perovskite-type rubidium niobate (Amm2); DFT-PBEsol; V/N 13.4 Å3/atom [lab value: volume 13.63 Å³/atom (300 K, diffraction)]
CaF2-type cobalt disilicide; DFT-PBEsol; V/N 12.6 Å3/atom [lab value: volume 12.87 Å³/atom (diffraction)]
magnesium lanthanum oxide MgLa2O4 (I4/mmm), biaxially strained by +0.8% in the (001) plane; DFT-PBE; V/N 14.0 Å3/atom
lead tin titanium oxide Pb2SnTiO6 (Fm-3m); PET-MAD-S 1.6 (machine-learned potential); V/N 12.9 Å3/atom
MgPb (P4/mmm), +1.2% biaxial strain in the (001) plane; r2SCAN+D3(BJ) (remark: doubtful: it relaxed to a cell whose proportions differ from the given one's by over 8%); V/N 25.1 Å3/atom
Mg2ZnO3 (C2/m), -3% biaxial strain in the (010) plane; PET-OMAD-S (machine-learned potential); V/N 9.1 Å3/atom
HfNbN2 (P-6m2); PET-OMat-S (machine-learned potential); V/N 11.5 Å3/atom
ordered Rb0.5K0.5CaF3 (Fm-3m), +2% strain applied along the [001] axis; WC; V/N 17.4 Å3/atom